{"compound": "ordered AgIn0.5Ga0.5Te2", "space_group": "No. 82", "system": "under 2 GPa pressure", "method": "HSE06", "lattice constant a [Å]": 6.363, "lattice constant c [Å]": 12.32, "density [g/cm³]": 6.064, "mean distance to the nearest neighbour [Å]": 2.670, "shortest distance from Ga to its first shell of neighbours [Å]": 2.613, "longest distance from Ga to its first shell of neighbours [Å]": 2.613}
{"compound": "BeZn4Te5", "space_group": "No. 160", "method": "r2SCAN", "lattice constant a [Å]": 4.262, "lattice constant c [Å]": 52.25, "density [g/cm³]": 5.507, "mean distance to the nearest neighbour [Å]": 2.585}
{"compound": "ordered Sc0.75In0.25N", "space_group": "No. 221", "system": "under 6 GPa pressure", "method": "r2SCAN", "lattice constant a [Å]": 4.512, "density [g/cm³]": 5.528, "mean distance to the nearest neighbour [Å]": 2.256, "shortest distance from N to its first shell of neighbours [Å]": 2.256, "longest distance from N to its first shell of neighbours [Å]": 2.256, "change in volume [%]": -2.746}
{"compound": "Rh3AgGa2", "space_group": "No. 123", "method": "r2SCAN", "lattice constant a [Å]": 2.987, "lattice constant c [Å]": 9.575, "density [g/cm³]": 10.81, "mean distance to the nearest neighbour [Å]": 2.582, "mean distance from Ag to its 8 nearest neighbours [Å]": 2.827}
{"compound": "calcium fluosilicate", "space_group": "No. 225", "method": "r2SCAN", "lattice constant a [Å]": 7.867, "density [g/cm³]": 2.485, "mean distance to the nearest neighbour [Å]": 1.759, "experiment": "CaSiF6 (phase not stated): density = 2.66 g/cm³ (291 K)"}
{"compound": "Al2SiTe", "space_group": "I-42d", "method": "HSE06", "lattice constant a [Å]": 5.951, "lattice constant c [Å]": 11.91, "density [g/cm³]": 3.303, "mean distance to the nearest neighbour [Å]": 2.509, "shortest distance from Te to its first shell of neighbours [Å]": 2.740, "longest distance from Te to its first shell of neighbours [Å]": 2.740}
{"compound": "alpha-elemental tantalum", "method": "r2SCAN", "lattice constant a [Å]": 3.307, "density [g/cm³]": 16.61, "mean distance to the nearest neighbour [Å]": 2.864, "shortest distance from Ta to its first shell of neighbours [Å]": 2.864, "longest distance from Ta to its first shell of neighbours [Å]": 2.864, "experiment": "a = 3.303 Å (body-centered cubic, 293 K), density = 16.69 g/cm³ (298 K)"}
{"compound": "Cr2IrRh", "space_group": "No. 123", "method": "r2SCAN", "lattice constant a [Å]": 2.639, "lattice constant c [Å]": 3.659, "density [g/cm³]": 13.01, "mean distance to the nearest neighbour [Å]": 2.613, "mean distance from Rh to its 12 nearest neighbours [Å]": 2.622, "mean distance from Ir to its 12 nearest neighbours [Å]": 2.622}
{"compound": "MgCd3SeTe3", "space_group": "P3m1", "method": "HSE06", "lattice constant a [Å]": 4.550, "lattice constant c [Å]": 14.87, "density [g/cm³]": 5.129, "mean distance to the nearest neighbour [Å]": 2.759, "shortest distance from Cd to its first shell of neighbours [Å]": 2.665, "longest distance from Cd to its first shell of neighbours [Å]": 2.848}
{"compound": "Al4SiGe3P4", "space_group": "Cm", "system": "-1% biaxial strain in the (001) plane", "method": "r2SCAN", "lattice constant a [Å]": 19.24, "lattice constant b [Å]": 3.863, "lattice constant c [Å]": 6.787, "density [g/cm³]": 3.166, "mean distance to the nearest neighbour [Å]": 2.361, "shortest distance from Al to its first shell of neighbours [Å]": 2.350}
{"compound": "Sc5InN6", "space_group": "No. 47", "method": "HSE06", "lattice constant a [Å]": 3.197, "lattice constant b [Å]": 4.517, "lattice constant c [Å]": 9.563, "density [g/cm³]": 5.093, "mean distance to the nearest neighbour [Å]": 2.238}
{"compound": "Ag2HgBr2I2", "space_group": "No. 1", "system": "+1.5% equibiaxial strain in (010)", "method": "r2SCAN", "lattice constant a [Å]": 6.147, "lattice constant b [Å]": 6.230, "lattice constant c [Å]": 7.768, "density [g/cm³]": 5.554, "mean distance to the nearest neighbour [Å]": 2.727, "shortest distance from Ag to its first shell of neighbours [Å]": 2.698}
{"compound": "wurtzite zinc telluride", "space_group": "No. 186", "system": "under 0.5 GPa pressure", "method": "r2SCAN", "lattice constant a [Å]": 4.299, "lattice constant c [Å]": 7.073, "density [g/cm³]": 5.662, "mean distance to the nearest neighbour [Å]": 2.638, "shortest distance from Zn to its first shell of neighbours [Å]": 2.638, "longest distance from Zn to its first shell of neighbours [Å]": 2.643, "experiment": "ZnTe (F-43m) at ambient pressure: density = 5.51 g/cm³ (300 K); ZnTe (P63mc) at ambient pressure: a = 4.27, c = 6.99 Å (diffraction)"}
{"compound": "MgAl2Se4", "space_group": "No. 82", "method": "r2SCAN", "lattice constant a [Å]": 5.771, "lattice constant c [Å]": 10.75, "density [g/cm³]": 3.657, "mean distance to the nearest neighbour [Å]": 2.424}
{"compound": "barium zinc oxysulfide", "space_group": "No. 186", "method": "r2SCAN", "lattice constant a [Å]": 4.055, "lattice constant c [Å]": 12.06, "density [g/cm³]": 4.848, "mean distance to the nearest neighbour [Å]": 2.189}
{"compound": "wurtzite boron monophosphide", "system": "+3% axial strain in the [11-20] direction", "method": "r2SCAN", "lattice constant a [Å]": 3.203, "lattice constant c [Å]": 5.285, "density [g/cm³]": 2.908, "mean distance to the nearest neighbour [Å]": 1.959, "shortest distance from P to its first shell of neighbours [Å]": 1.959, "longest distance from P to its first shell of neighbours [Å]": 1.988, "experiment": "unstrained BP (sphalerite, F-43m): density = 2.9 g/cm³ (low-temperature form)"}
{"compound": "AuAlS2", "space_group": "Pccm", "method": "HSE06+D3", "lattice constant a [Å]": 4.693, "lattice constant b [Å]": 6.439, "lattice constant c [Å]": 6.023, "density [g/cm³]": 5.257, "mean distance to the nearest neighbour [Å]": 2.288, "mean distance from S to its 3 nearest neighbours [Å]": 2.291}
{"compound": "cubic dititanium carbide", "method": "r2SCAN", "lattice constant a [Å]": 8.621, "density [g/cm³]": 4.468, "mean distance to the nearest neighbour [Å]": 2.102, "experiment": "a = 8.6 Å (ordered carbon vacancies, 33 at.% C)"}
{"compound": "GeSn4C", "space_group": "No. 8", "system": "under 3 GPa pressure", "method": "r2SCAN", "lattice constant a [Å]": 13.59, "lattice constant b [Å]": 4.066, "lattice constant c [Å]": 5.899, "density [g/cm³]": 6.287, "mean distance to the nearest neighbour [Å]": 2.276, "shortest distance from Ge to its first shell of neighbours [Å]": 1.967}
{"compound": "RuRh5", "space_group": "No. 10", "method": "r2SCAN", "lattice constant a [Å]": 3.795, "lattice constant b [Å]": 3.800, "lattice constant c [Å]": 5.997, "density [g/cm³]": 12.46, "mean distance to the nearest neighbour [Å]": 2.661, "mean distance from Ru to its 12 nearest neighbours [Å]": 2.672}
{"compound": "Sb3Se2", "space_group": "No. 166", "system": "-3.6% equibiaxial strain in (0001)", "method": "r2SCAN", "lattice constant a [Å]": 3.954, "lattice constant c [Å]": 30.93, "density [g/cm³]": 6.223, "mean distance to the nearest neighbour [Å]": 2.838, "shortest distance from Se to its first shell of neighbours [Å]": 2.837, "strain normal to the (0001) plane [%]": 5.454}
{"compound": "KInO2", "space_group": "No. 166", "method": "r2SCAN", "lattice constant a [Å]": 3.310, "lattice constant c [Å]": 18.31, "density [g/cm³]": 5.331, "mean distance to the nearest neighbour [Å]": 2.344}
{"compound": "MgRu2Al3", "space_group": "No. 123", "method": "r2SCAN", "lattice constant a [Å]": 3.073, "lattice constant c [Å]": 9.348, "density [g/cm³]": 5.780, "mean distance to the nearest neighbour [Å]": 2.595}
{"compound": "AgSn2", "space_group": "Fm-3m", "method": "r2SCAN", "lattice constant a [Å]": 6.736, "density [g/cm³]": 7.503, "mean distance to the nearest neighbour [Å]": 2.917, "shortest distance from Sn to its first shell of neighbours [Å]": 2.917, "longest distance from Sn to its first shell of neighbours [Å]": 2.917}